Computed values

Formula & Symmetry & Case & Functional & Remark & Result & measured \\
\hline
ScIn₂P₂As & P-6m2 & pressure: 1.5 GPa & optB88-vdW & - & calculated bandgap 0.0 eV & - \\
ordered Mg₀.₅Zn₀.₅CuO₂ & P3m1 & - & PBEsol & - & calculated bandgap 0.0 eV & - \\
ordered AgAl₀.₅In₀.₅Te₂ & I-4 & - & PET-OMat-S (machine-learned potential) & - & lowest optical phonon frequency at Γ (imaginary shown as negative) 29.98 cm-1 & - \\
Cs₂GeCl₆ & Fm-3m & - & PBE0@PBE & - & calculated bandgap 4.3 eV & - \\
Nb5Ga13 & Cmmm & -2% uniaxial strain along [001] & PBE & - & atomic volume 16 A^3/atom & unstrained Nb5Ga13 (Cmmm): volume 15.99 Å³/atom (diffraction) \\
alpha-Si₃N₄ & - & -2.4% isotropic strain within the (10-10) plane & PBE+D3(BJ) & - & calculated direct band gap 4.362 eV & unstrained Si3N4 (P31c): optical gap 5.6 eV (powder, diffuse reflectance edge) \\
MoVTe₄ & P-6m2 & - & PBEsol & - & total magnetic moment per atom 0.1 μB per atom & - \\
Cu & Fm-3m & +3% axial strain in the [111] direction & PET-OMat-S (machine-learned potential) & - & atomic volume 12 A^3/atom & unstrained Cu (Fm-3m): volume 11.60 Å³/atom (diffraction) \\
Ag₂PbO₂ & C2/c & - & PBE & - & mean Ag-site bond distance (CN = 2) 2.108 Å & - \\
ScY & P-6m2 & - & MACE-MPA-0 (machine-learned potential) & - & atomic volume 29 A^3/atom & - \\
Mg2TiGeO6 & R3 & +3.6% biaxial strain in the (0001) plane, other dimensions held & PBEsol & - & direction-averaged hole mass m_h (harmonic mean) 1.176 m0; strain-induced change in total energy 34.68 meV per atom; mean biaxial stress (tension positive) 14.75 GPa & - \\
ordered Al₀.₅Ga₀.₅P₀.₂₅As₀.₇₅ & R3m & - & PBEsol & - & atomic volume 22 A^3/atom & - \\
HfVSe₄ & P-3m1 & +1% isotropic strain within the (0001) plane & PBE+D3(BJ) & - & electronic DOS in a window of about ±0.4 eV centered on the Fermi energy 0.469 states/eV per atom; electron spin polarization in an energy window around E_F 64.16 %; largest on-site spin moment 1.258 Bohr magnetons; strain-induced change in total energy 1.540 meV per atom; mean biaxial stress (tension positive) 1.126 GPa & - \\
Mg2CdZnO4 & Pm & +2% biaxial strain in the (001) plane & PBEsol & doubtful & total (electronic + ionic) dielectric constant 8 & - \\
Mn2AsPS6 & - & sheet, +6% biaxial strain in its plane & SCAN & doubtful & ionisation energy 6.2 eV & - \\
NiAl₂ & C2/m & biaxially strained by -2.25% in the (001) plane, cell otherwise fixed & PBEsol & - & mean nearest-neighbor separation 2.436 Å; minimum distance from Ni to its nearest neighbors 2.423 Å; longest center-to-vertex distance in the Ni coordination polyhedron 2.790 Å & - \\